Within r2SCAN+U, Rb4Cu2HgO4 (P21/c) is found to have a ΔE_f of -1.1 eV atom⁻¹.
Within r2SCAN meta-GGA, YAl2 (P6/mmm) is found to have a ΔE_f of -0.5 eV atom⁻¹. As measured, YAl2 (Fd-3m) has a formation enthalpy of -160 kJ/mol (give or take 0.026, at 298 K, by high-temperature Calvet calorimetry).
LiH (F-43m) was studied in r2SCAN meta-GGA, where its ΔE_f equals -0.4 eV atom⁻¹. In experiments on LiH (rock-salt, Fm-3m), the formation enthalpy is -21.61 kcal/mol, or -0.4686 eV/atom (298 K).
Within r2SCAN+rVV10, AgInSnSe4 (I-4) is found to have a ΔE_f of -0.5 eV atom⁻¹.
AgTaI6 (R-3) was studied in r2SCAN+rVV10, where its ΔE_f equals -0.4 eV atom⁻¹.
Within r2SCAN meta-GGA, molybdenum diboride (MoB2) (R-3m) is found to have a ΔE_f of -0.4 eV atom⁻¹. Experiment gives MoB2 (hexagonal, P6/mmm) a formation enthalpy of -96.2 kJ/mol, or -0.332 eV/atom (298 K).
monoclinic cupric oxide (C2/c) was studied in r2SCAN+U, where its ΔE_f equals -0.8 eV atom⁻¹. In the lab, it shows a formation enthalpy of -38.5 kcal/mol (291 K).
Within r2SCAN meta-GGA, ZnGa6 (R-3) is found to have a ΔE_f of 0.1 eV atom⁻¹.
Within r2SCAN meta-GGA, ScSbSe3 (R3m) is found to have a ΔE_f of -1.1 eV atom⁻¹.
HfTi2GeN (Cmcm) was studied in r2SCAN meta-GGA, where its ΔE_f equals -1.2 eV atom⁻¹.
LiPd3H4 (Pm-3m) was studied in r2SCAN meta-GGA, where its ΔE_f equals -0.2 eV atom⁻¹.
Within r2SCAN meta-GGA, TiCo4In11 (P2/m) is found to have a ΔE_f of 0.0 eV atom⁻¹.
Pb3BiAuS5 (R3m) was studied in rev-vdW-DF2, where its ΔE_f equals -0.4 eV atom⁻¹.
InRhTeO6 (P42nm) was studied in HSE06 hybrid DFT, where its ΔE_f equals -1.1 eV atom⁻¹.
Ba4Mn3O10 (Cmce) was studied in r2SCAN+U, where its ΔE_f equals -2.6 eV atom⁻¹.
Within r2SCAN meta-GGA, ordered Ga1.5Al1.5O4 (Cm) is found to have a ΔE_f of -2.6 eV atom⁻¹.
Cs7Cu7O12(O2)2 (C2/m) was studied in r2SCAN+U, where its ΔE_f equals -1.0 eV atom⁻¹.
Within r2SCAN+rVV10, BaInTiNbO6 (R3m) is found to have a ΔE_f of -2.8 eV atom⁻¹.
NaAgGa2Te4 (I-42m) was studied in r2SCAN+rVV10, where its ΔE_f equals -0.4 eV atom⁻¹.
rhombohedral tricalcium silicate was studied in r2SCAN meta-GGA, where its ΔE_f equals -3.3 eV atom⁻¹. As measured, Ca3SiO5 (R3m) has a formation enthalpy of -2929 kJ/mol (hatrurite, 298 K).
Cs4SnO4 (Fddd) was studied in r2SCAN meta-GGA, where its ΔE_f equals -1.6 eV atom⁻¹.
NaMgBr3 (Pnma) was studied in r2SCAN meta-GGA, where its ΔE_f equals -1.7 eV atom⁻¹.
Within r2SCAN meta-GGA, Na2LiAu2Sn2 (P-4m2) is found to have a ΔE_f of -0.3 eV atom⁻¹.
Within r2SCAN meta-GGA, SrCaVMoO6 (P21) is found to have a ΔE_f of -2.8 eV atom⁻¹.